DFT results

We ran AM05 on CuAu-ordered GaInSb$_2$ in P-4m2, no. 115 (remark: without LO-TO splitting) and found that its ω$_{max}$(Γ) is 198 cm⁻¹. We ran B3LYP on tetragonal Cu$_2$CN$_2$ in I4/mmm, no. 139 (biaxially strained by -2.25% in the (100) plane, cell otherwise fixed) and found that its theoretical lowest direct band-gap energy E$_{dir}$ is 3.241 eV. We ran SevenNet-0 (machine-learned potential) on rhombohedral YAgF$_4$ in R-3m, no. 166 and found that its B$_0$ is 65 GPa. When orthorhombic W$_2$IrAg in Pmm2, no. 25 is calculated with optB86b-vdW, the average volume per atom is 15.4 Å^3/atom. We ran MACE-MPA-0+D3(BJ) (machine-learned potential) on tetragonal ScPb$_2$BiO$_6$ in P4/mmm, no. 123 (remark: without LO-TO splitting) and found that its ω$_{max}$(Γ) is 653 cm⁻¹. When Rb3TaO8 in I-42m is calculated with r²SCAN, the average volume per atom is 16.7 Å^3/atom. Experimentally, it has a volume of 16.76 Å³/atom (diffraction). We ran GGA-PBEsol on WC-type NbN in P-6m2, no. 187 ([1-100], [11-20] shear strain component = +2.4%) and found that its density of electronic states g(E) within roughly 0.2 eV on either side of the Fermi level is 0.119 states/eV per atom, its total energy per atom referenced to zero strain is 3.698 meV atom⁻¹ and its shear component of the stress tensor is 4.588 GPa. When monoclinic HfSn$_2$GeO$_8$ in Pm, no. 6 is calculated with HSE, the theoretical lowest direct band-gap energy E$_{dir}$ is 3.838 eV.